{"formula": "B2 MgAg", "sg": "Pm-3m, #221", "lab value": "volume = 17.64 Å³/atom (diffraction)", "xc": "PBE", "average volume per atom [Å³/atom]": 18.5}
{"formula": "cubic lanthanum ruthenium titanium oxide La₂RuTiO₆", "sg": "Fm-3m, #225", "case": "under 10 GPa", "xc": "LDA", "average volume per atom [Å³/atom]": 11.2}
{"formula": "monoclinic SnSTe", "sg": "P2₁/m, #11", "case": "+3% isotropic strain within the (010) plane", "xc": "PBE+D3(BJ)", "average volume per atom [Å³/atom]": 27.6}
{"formula": "rhombohedral ordered Sn₀.₂Ge₀.₇Si₀.₁", "sg": "R3m, #160", "xc": "MACE-MPA-0 (machine-learned potential)", "average volume per atom [Å³/atom]": 25.3}
{"formula": "trigonal Ge₄PbC₃", "sg": "P3m1, #156", "xc": "PET-OMAD-S (machine-learned potential)", "average volume per atom [Å³/atom]": 16.1}
{"formula": "trigonal tantalum molybdenum chromium nitride TaMo₂CrN₄", "sg": "P3m1, #156", "case": "under 9 GPa", "xc": "PBEsol", "remark": "doubtful", "average volume per atom [Å³/atom]": 9.4}
{"formula": "La2ScAlO6", "sg": "I4/m", "case": "+2% biaxial strain in the (001) plane", "xc": "PBE", "average volume per atom [Å³/atom]": 12.7}
{"formula": "tetragonal ordered In₀.₅Al₀.₅Sb", "sg": "P-4m2, #115", "case": "-1% isotropic strain within the (110) plane", "xc": "revTPSS", "average volume per atom [Å³/atom]": 31.8}